Calculated properties

We ran r²SCAN+D3(BJ) on ZrSe2I2 [#12] (biaxially strained by -1% in the (001) plane) and found that its longest distance from Zr to its first shell of neighbours is 3.047 Å and its strain normal to the (001) plane is 0.496 %.
When B2PAs [#26] is calculated with DFT-r2SCAN (remark: without LO-TO splitting), the top optical phonon is 772 cm-1.
We ran DFT-HSE06 on Cd2HgZnTe4 [P3m1] and found that its theoretical band gap is 1.07 eV.
We ran DFT-HSE06 on KCuH2 [C2/m] and found that its theoretical band gap is 2.23 eV.
We ran DFT-PBEsol on BeCd3ZnTe5 [R3m] (remark: without LO-TO splitting) and found that its top optical phonon is 462 cm-1.
We ran DFT-PBEsol on MgLu2HfO6 [#146] (remark: doubtful) and found that its hole mass (harmonic mean over directions) is 1.277 m_e.
We ran DFT-r2SCAN on ordered MgIn0.5Ga1.5O4 [#166] and found that its lowest optical phonon at the zone centre (negative if imaginary) is 111.3 cm⁻¹, its mean lattice thermal conductivity at 300 K is 16.75 W/(m K), its lattice thermal conductivity across the c axis at 300 K is 15.18 W/(m K), its lattice thermal conductivity along the c axis at 300 K is 19.90 W/(m K) and its mean lattice thermal conductivity at 300 K with a single isotope of each element is 16.86 W/(m K).
We ran HLE17 on TlMgBiBr6 [P312] and found that its hole mass (harmonic mean over directions) is 2.284 m_e.
When Tl3VO4 [#44] is calculated with DFT-r2SCAN, the lowest optical phonon at the zone centre (negative if imaginary) is 24.06 cm⁻¹, the mean electronic relative permittivity is 5.202 and the long-wavelength refractive index (mean over directions) is 2.281.
We ran LAK on SrZn2SnGe [#107] and found that its density of states within about 0.2 eV of the Fermi level is 0.220 states/eV per atom.
We ran r²SCAN+SOC on ordered Mg0.5Hg0.5Se0.75Te0.25 [#160] (biaxially strained by -2% in the (11-20) plane) and found that its theoretical band gap is 0.21 eV.
When FeCuAl [#129] is calculated with DFT-PBEsol, the density of states within about 0.2 eV of the Fermi level is 0.478 states/eV per atom, the spin polarisation near the Fermi level is -6.66 % and the largest spin moment on one atom is 1.935 μB.
We ran DFT-r2SCAN on GaAl2Ge [#160] and found that its resistivity times mean free path, ρλ (in the basal plane) is 12.81 10⁻¹⁶ Ω m² and its resistivity times mean free path, ρλ (along c) is 14.66 10⁻¹⁶ Ω m².
We ran DFT-r2SCAN on MnAlPb [#62] (remark: without LO-TO splitting) and found that its top optical phonon is 303 cm-1.
When Ti6Nb2Pd3Pt [#107] is calculated with DFT-r2SCAN (remark: doubtful: the cell and its end members may not have kept one structure), the energy of mixing from Ti3NbPd2 and Ti3NbPt2 in the P4/mmm structure is -8.864 meV/atom.
We ran DFT-r2SCAN on Si4C3Ge [#121] (uniaxial [110] strain of +0.5%) and found that its volume is 12.6 Å³/atom.
When hcp Ar (under an applied pressure of 4 GPa) is calculated with GW (G₀W₀@r²SCAN), the theoretical band gap is 13.48 eV. When Ar (Fm-3m) at ambient pressure is measured, the band gap is 14.15 eV.
We ran DFT-r2SCAN on Li2BeSi [#216] (remark: doubtful: two programs disagree under PBEsol) and found that its mean lattice thermal conductivity at 300 K is 8.940 W/(m K) and its mean lattice thermal conductivity at 300 K with a single isotope of each element is 9.234 W/(m K).
We ran BEEF-vdW on Cu2FeBr4 [#121] and found that its net moment is 0.00 μB/atom.
We ran DFT-r2SCAN on BeAg2SiTe4 [#121] and found that its volume is 28.2 Å³/atom.
We ran DFT-r2SCAN on Ba2AuIn3 [#8] ((001) in-plane biaxial strain of +3%, no out-of-plane cell relaxation) (remark: without LO-TO splitting) and found that its top optical phonon is 124 cm-1.
We ran DFT (LDA) on W2CrFe [#225] and found that its volume is 13.0 Å³/atom.
When SrPbSn2O6 [#44] is calculated with DFT-PBEsol, the energy of formation is -1.89 eV/atom.
We ran DFT (LDA) on CSi5 [#36] and found that its volume is 17.3 Å³/atom.